We ran r2SCAN+rVV10 on ordered Ti3Te0.5S0.5 in Amm2, no. 38 (Amm2 ordering, 67% unlike pairs) and found that its formation energy is -0.7 eV per atom. When Ta6FeP2 in P-62m, no. 189 (sheared by +1.12% between the [1-100] and [11-20] axes) is calculated with r2SCAN+SOC, the density of states within about 0.2 eV of the Fermi level is 0.645 states/eV per atom, the energy relative to the unstrained cell is 0.626 meV/atom and the shear stress is 1.163 GPa. When ordered GeS0.5Se0.5 in Pmn21, no. 31 is calculated with HSE06@PBE, the calculated band gap is 1.5 eV. As measured, GeS0.5Se0.5 (alloy, Pnma) has a band gap of 1.38 eV (polarised absorption and photoreflectance). We ran PET-MAD-S 1.6 (machine-learned potential) on Ba2ZnSO6 in R-3m (remark: without LO-TO splitting) and found that its highest zone-center phonon frequency is 766 cm⁻¹. When Zn3P2O8 in P-1 (-2.25% uniaxial strain along [010]) is calculated with N12, the calculated smallest direct gap is 4.022 eV. When YSc2Al2N5 in C2/m, no. 12 ((001) in-plane biaxial strain of +1%, no out-of-plane cell relaxation) is calculated with r2SCAN, the mean electron effective mass is 0.42 electron masses. When Sc2AgGa2 in P4/mbm is calculated with HSE06, the calculated band gap is 0.0 eV. When In3Al3P2As4 in P3m1, no. 156 ((0001) biaxial strain, ε = +1.5%) is calculated with HSE06, the strain normal to the (0001) plane is -0.788 %. When CaPt3B in P4mm, no. 99 is calculated with HSE06, the density of states within about 0.2 eV of the Fermi level is 0.269 states/eV per atom. We ran Stillinger-Weber (force field) on ordered Cd0.5Hg0.5Te0.75S0.25 in P1, no. 1 and found that its lowest optical phonon at the zone centre (negative if imaginary) is 62.19 cm⁻¹. When Co5Ni2Si2Ge2 in P3m1 is calculated with revTPSS, the density of states within about 0.4 eV of the Fermi level is 0.806 states/eV per atom, the spin polarisation near the Fermi level is -22.90 % and the largest spin moment on one atom is 1.165 μB. When C20H16Br2 in P-1 (at 1.5 GPa) is calculated with r2SCANh, the calculated smallest direct gap is 4.157 eV.